Computed values

[hybrid DFT (HSE06)] ScBiO4 [Cmmm], under biaxial strain of +1% in the (010) plane, other dimensions fixed: calculated E_g = 1.7 eV
[rVV10] Sn3Bi [I-42d]: N(E) within ~0.2 eV of E_F = 0.515 states/eV per atom
[HLE17] ZnTe [P6422], biaxial ε_∥ = -3.6%, (11-20) plane: m_e* = 0.09 mₑ; vs lab value: unstrained ZnTe (F-43m): electron mass 0.13 m_e
[SOGGA] TaWMo4RuIr [Pmm2] (remark: doubtful: it includes the strain energy of another functional's geometry): ΔH_f = -0.1 eV/atom
[hybrid DFT (HSE06)] YSn3 [Cmcm], under 2 GPa pressure: volume = 26 Å³ per atom
[MACE-MPA-0 (machine-learned potential)] Hf5Bi4 [I4/m] (remark: without LO-TO splitting): top zone-centre optical mode = 107 cm^-1
[hybrid DFT (HSE06)] MnFe8Co3Pd4 [P4mm] (remark: doubtful: it includes the strain energy of another functional's geometry): ΔH_f = -0.1 eV/atom
[DFT (PBEsol)] SrMgLiSi2 [P42/mmc], with the lattice vectors of SrMgZnSi2: second-order elastic constant C33 = 104.4 GPa, second-order elastic constant C44 = 55.37 GPa, VRH Poisson's ratio = 0.216, longitudinal sound speed in the polycrystalline material = 6.313 km s⁻¹, shear sound speed (polycrystalline) = 3.797 km s⁻¹, θ_D from the mean sound velocity = 458.5 K
[DFT (LDA)] SbSe2 [P-3m1]: N(E) within ~0.2 eV of E_F = 0.566 states/eV per atom, ⟨v_F⟩ = 4.645 10⁵ m/s
[GW (G0W0 from PBE)] wurtzite MgSe [P63mc]: calculated E_g = 4.1 eV; vs lab value: MgSe (zinc blende, F-43m): band gap 4.05 eV (300 K)
[AM05+U] Cd5ZnS3Te3 [Cm]: hole conductivity effective mass (directional harmonic mean) = 0.225 mₑ
[r2SCAN+D3(BJ)] HfTi2Te6 [P-31m], biaxial ε_∥ = -1.2%, (0001) plane: volume = 28 Å³ per atom
[mBJ] Li3N [Pm-3m]: median energy of optical transitions = 4.327 eV
[r2SCAN+rVV10] CoZr4N5 [I4/m], AFM stacking of FM (001) layers: N(E) within ~0.4 eV of E_F = 0.280 states/eV per atom, maximum local spin moment = 2.078 μB
[rMS-RPBEl] TiB3 [R-3m]: ΔH_f = -0.5 eV/atom
[PBEsol+DMFT] TiCo [Pm-3m], -1.2% uniaxial deformation along [111]: largest long-lived d-shell local moment in the paramagnetic state = 0.412 μB, largest instantaneous d-shell moment m_inst = 1.623 μB, m*/m_band = 1.586
[rev-vdW-DF2] SiCl3 [R-3], under 1 GPa pressure: median energy of optical transitions = 9.133 eV
[hybrid DFT (HSE06)] Ca2OsBiO6 [R-3], under biaxial strain of -3% in the (0001) plane, other dimensions fixed: E_onset (α = 10 μm⁻¹) = 2.397 eV, reflectance at 589 nm = 21.23 %, index of refraction n for 589 nm light = 2.661, optical extinction coefficient at a wavelength of 589 nm = 0.330, index of refraction n for 193 nm light = 2.046, optical extinction coefficient at a wavelength of 193 nm = 0.671
[PBEsol+SOC] CuOF [C2/m] (remark: doubtful: the run may have ended in a false, metastable or unconverged electronic or spin state): N(E) within ~0.2 eV of E_F = 0.898 states/eV per atom, maximum local spin moment = 0.000 μB
[HSE12s] AlAuB4 [P6/mmm], under 6 GPa pressure: calculated E_g = 0.0 eV
[MACE-MPA-0+D3(BJ) (machine-learned potential)] LuVPO [Pmma]: volume = 17 Å³ per atom
[DFT (r2SCAN)] ordered MnSe0.5Te0.5 [Pmmn], biaxial ε_∥ = +3%, (001) plane (remark: not the ground state): net spin moment = 2.5 Bohr magnetons per atom
[DFT (r2SCAN)] YAu4Ag2 [I4/mmm], biaxial ε_∥ = -1%, (001) plane: out-of-plane strain normal to (001) = 1.033 %
[DFT (r2SCAN)] Zr4GaB [P4/mcc], at 2.5 GPa: cell parameter a = 6.360 angstrom, c = 5.364 angstrom, density ρ = 6.819 g cm⁻³, avg. NN distance r_NN = 2.631 angstrom, distance from gallium to the closest atom in its first coordination shell = 2.682 angstrom, longest Ga–X distance (X = first-shell neighbor) = 2.861 angstrom
[HSE06+D3(BJ)] C10H6B2F4N4 [C2/m], under 6 GPa pressure: lowest zone-center optical phonon frequency (negative if imaginary) = 103.2 cm^-1
[MACE-MPA-0 (machine-learned potential)] ordered Hg0.4Cd0.6Se0.8Te0.2 [Imm2], biaxial ε_∥ = -2%, (100) plane: E_strained − E_unstrained = 4.850 meV atom⁻¹, mean biaxial stress (tension positive) = -1.216 GPa
[DFT (PBEsol)] AuCu4In3 [P3m1]: ΔH_f = 0.2 eV/atom
[r2SCAN+D3(BJ)] C16H22Se8 [P-1]: volume = 13 Å³ per atom
[vdW-DF-cx] Sc2CoGaGe [C2/m], -4.5% uniaxial deformation along [100]: N(E) within ~0.2 eV of E_F = 0.651 states/eV per atom
[hybrid DFT (HSE06)] PbMgLa2O5 [Immm], with the lattice vectors of BaMgLa2O5: calculated E_g (direct) = 3.199 eV
[r2SCAN+D3(BJ)-ATM] Ti2IrAl5 [C2/m]: N(E) within ~0.2 eV of E_F = 0.472 states/eV per atom
[hybrid DFT (HSE06)] CoPt5Si3 [I-4m2]: calculated E_g = 0.0 eV